Calculated properties

RuVO4 (space group Cmmm) by BLYP => volume per atom 11 Å³/atom
HfZr3O8 (space group I-42m) by rVV10 (remark: doubtful) => hole conductivity effective mass (directional harmonic mean) 1.626 m_0
delta-MoN (space group P63mc), +0.5% uniaxial strain along [0001] by PBE => a-axis length 5.730 Å, lattice parameter c 5.694 Å, ρ 9.022 g/cm3, mean NN distance 2.150 Å, shortest Mo–neighbor distance in the first coordination shell 2.135 Å, d_max from Mo to its first coordination shell 2.230 Å; vs experiment: unstrained MoN (hexagonal): density = 9.18 g/cm³ (theoretical (full) density); unstrained MoN (hexagonal, N superlattice, P63mc): a = 5.725, c = 5.608 Å
Y2Pt8GaAl (space group Cmmm) by r2SCAN (remark: doubtful: it includes the strain energy of another functional's geometry) => formation energy per atom -1.0 eV atom⁻¹
Ba2BiVO6 (space group I4/m) by PBE (remark: doubtful) => conduction-band effective mass 2.14 m_0
chalcopyrite ZnSiAs2 (space group I-42d), -2% (001) biaxial strain by PBEsol (remark: doubtful) => average high-frequency dielectric constant 12.98, isotropically averaged refractive index n(λ → ∞) 3.603; vs experiment: unstrained ZnSiAs2 (I-42d): electronic permittivity = 10.475 (along c); unstrained ZnSiAs2 (chalcopyrite, I-42d): refractive index = 3.19 (at 10600 nm)
ZrTiMo2Si4 (space group Pmm2), uniaxial [001] strain of +1% by r2SCAN => density of states within about 0.2 eV of the Fermi energy 0.537 states/eV per atom, strain energy per atom 0.586 meV per atom, stress along the uniaxial loading direction (positive for tension) 1.205 GPa
Sn4Se5S3 (space group Cm), ordered Cm structure with 58% unlike-atom pairs by PBE+D3(BJ) => theoretical band gap 0.7 eV
Ir by WC => density of states within about 0.2 eV of the Fermi energy 0.925 states/eV per atom, average electron speed at the Fermi level 7.811 10⁵ m/s, Hill shear modulus 239.4 GPa, modulus of elasticity (Hill average) 593.6 GPa, C11 636.2 GPa, C12 252.1 GPa; vs experiment: shear modulus = 210 GPa (fcc, 293 K), Young's modulus = 528 GPa, C11 = 580 GPa (single crystal, 300 K), C12 = 249 GPa (fcc)
orthorhombic tridymite (SiO2) (space group C222_1), uniaxial [100] strain of +2.4% by Tersoff (force field) => strain energy per atom 2.042 meV per atom, stress along the uniaxial loading direction (positive for tension) 1.753 GPa
PbFCl (space group P6_3/mmc), uniaxial [0001] strain of +1% by SCAN => hole conductivity effective mass (directional harmonic mean) 0.890 m_0, strain energy per atom 0.044 meV per atom, stress along the uniaxial loading direction (positive for tension) 0.355 GPa
Na2AuNbO4 (space group P-6m2) by MACE-MPA-0 (machine-learned potential) => volume per atom 16 Å³/atom
CrTaN2 (space group R-3m) by LDA => net spin moment 0.4 Bohr magnetons per atom
AgCrS2 (space group R3m), ↑↓↑↓ spin stacking of (10-10) planes by PBEsol => ρ 5.445 g/cm3, mean NN distance 2.367 Å
B2 NiMn (space group Pm-3m) by PET-OMat-S (machine-learned potential) => Hill shear modulus 49.26 GPa, modulus of elasticity (Hill average) 134.2 GPa, C11 185.2 GPa, C12 150.7 GPa, C13 152.2 GPa, C33 183.5 GPa
PdPt2 (space group Immm) by vdW-DF2 => volume per atom 17 Å³/atom
ScBAs2 (space group Cm), -1.5% (001) biaxial strain by PBE => a-axis length 15.18 Å, cell length b 3.395 Å, lattice parameter c 8.354 Å, ρ 4.970 g/cm3, mean NN distance 2.229 Å, shortest Sc–neighbor distance in the first coordination shell 2.504 Å
Fe3NiSb12 (space group R-3) by PBE => formation energy per atom -0.1 eV atom⁻¹
Pt3NiSi4 (space group Pm), +2% biaxial strain in the (001) plane by PBE => a-axis length 5.613 Å, cell length b 3.642 Å, lattice parameter c 5.828 Å, ρ 10.54 g/cm3, mean NN distance 2.394 Å, shortest Ni–neighbor distance in the first coordination shell 2.370 Å
BaCaMn2Bi4 (space group P4mm), +2% biaxial strain in the (100) plane, other dimensions held by PBE (remark: not the ground state) => net spin moment 1.0 Bohr magnetons per atom
V2NbN3 (space group P-3m1) by r2SCAN => density of states within about 0.2 eV of the Fermi energy 0.706 states/eV per atom
La3NbO7 (space group Cmcm), +2.4% uniaxial strain along [100] by LDA => volume per atom 14 Å³/atom; vs experiment: unstrained La3NbO7 (Cmcm): volume = 15.01 Å³/atom (diffraction)
Ag4Bi (space group Ccce), at 1.5 GPa by r2SCAN => volume per atom 21 Å³/atom
ZrTi3Si4 (space group Pm), -1% (001) biaxial strain by PBE => density of states within about 0.2 eV of the Fermi energy 0.319 states/eV per atom